{"compound": "zincblende GaN", "space_group": "F-43m", "system": "at 4 GPa", "method": "GW (G₀W₀@PBE)", "calculated direct band gap [eV]": 2.792, "expt.": "GaN (sphalerite, F-43m) at ambient pressure: band gap = 3.27 eV"}
{"compound": "SiGe", "space_group": "R3m", "system": "-3% biaxial strain in the (11-20) plane, other dimensions held", "method": "HSE", "calculated direct band gap [eV]": 1.423}
{"compound": "In2GaAlS6", "space_group": "R3", "method": "PW91", "calculated direct band gap [eV]": 0.716}
{"compound": "CuCaF3", "space_group": "P2/m", "method": "GW (G₀W₀@LDA)", "calculated direct band gap [eV]": 5.484}
{"compound": "ordered Ge0.5Si0.5O2", "space_group": "Cmmm", "system": "+3% biaxial strain in the (001) plane, other dimensions held", "method": "GW (G₀W₀@PBEsol)", "calculated direct band gap [eV]": 4.775}
{"compound": "ordered Mg0.75Cd0.125Zn0.125O", "space_group": "P4/mmm", "system": "+1% uniaxial strain along [001]", "method": "GGA-PBE", "calculated direct band gap [eV]": 3.244}
{"compound": "ordered Mg0.5Zn0.5O", "space_group": "P4/mmm", "system": "-1.5% biaxial strain in the (001) plane", "method": "PW91", "calculated direct band gap [eV]": 3.048, "expt.": "Mg0.5Zn0.5O (alloy, P63mc): band gap = 4.5 eV (film)"}
{"compound": "Sr2ZrPbO6", "space_group": "P4/m", "method": "HSE06@PBE", "calculated direct band gap [eV]": 3.182}
{"compound": "ordered In0.75Ga0.25Se0.5S0.5", "space_group": "P3m1", "system": "-3.6% biaxial strain in the (0001) plane", "method": "revPBE+D3(BJ)", "calculated direct band gap [eV]": 1.410}
{"compound": "PtS2", "system": "atomically thin sheet", "method": "PW91", "calculated direct band gap [eV]": 1.924}
{"compound": "Sr2GaTaO6", "space_group": "Fm-3m", "system": "+3% biaxial strain in the (110) plane, other dimensions held", "method": "HSE06@PBE", "calculated direct band gap [eV]": 5.627}
{"compound": "AuAsP2O7", "space_group": "C2", "system": "on the lattice of AuSbP2O7", "method": "r²SCAN", "calculated direct band gap [eV]": 2.639}
{"compound": "BiCuTeCl2", "space_group": "Cmcm", "method": "LDA (VWN)", "calculated direct band gap [eV]": 1.137}
{"compound": "KO3Cl", "space_group": "R3m", "method": "HSE06@PBE", "calculated direct band gap [eV]": 6.869, "expt.": "KO3Cl (P21/m): band gap = 8.0 eV (reflection and photoemission yield spectra)"}
{"compound": "antifluorite Mg2Ge", "space_group": "Fm-3m", "method": "GW (G₀W₀@PBE)", "calculated direct band gap [eV]": 1.790, "expt.": "smallest direct gap = 1.64 eV"}
{"compound": "2H delafossite CoAgO2", "system": "+2.25% biaxial strain in the (0001) plane", "method": "r²SCAN", "calculated direct band gap [eV]": 1.395}
{"compound": "Al2InP3", "space_group": "P3m1", "system": "on the lattice of InAl2As3", "method": "GGA-PBE", "calculated direct band gap [eV]": 1.263}
{"compound": "AlInCdO4", "space_group": "Imma", "method": "DFT-LDA", "calculated direct band gap [eV]": 1.276}
{"compound": "ordered AlIn0.5Ga0.5O3", "space_group": "R3", "system": "at 2 GPa", "method": "HSE06@PBE", "calculated direct band gap [eV]": 5.174}
{"compound": "thortveitite-type Mg2As2O7", "space_group": "C2/m", "method": "HSE06@PBE", "calculated direct band gap [eV]": 5.322}
{"compound": "8H-ZnS", "space_group": "P63mc", "system": "+1.6% biaxial strain in the (0001) plane, other dimensions held", "method": "GGA-PBE", "calculated direct band gap [eV]": 1.866, "expt.": "unstrained ZnS (8H, P63mc): band gap = 3.83 eV"}
{"compound": "LuSi2NbO8", "space_group": "I-4m2", "method": "HSE06@PBE", "calculated direct band gap [eV]": 5.165}
{"compound": "wurtzite AlN", "space_group": "P63mc", "method": "AM05", "calculated direct band gap [eV]": 4.022, "expt.": "band gap = 6.2 eV (wurtzite, 300 K, direct)"}
{"compound": "Ge5Si7", "space_group": "Cm", "method": "GGA-PBEsol", "calculated direct band gap [eV]": 0.375}